- fcc Ni: PBE C12 156.8 GPa, C44 129.0 GPa, maximum site-projected spin moment 0.640 μ_B; vs experiment: C12 = 153 GPa (298 K), C44 = 125 GPa (fcc), ordered moment = 0.6 μB (for Ni, reduced to saturation at 0 K)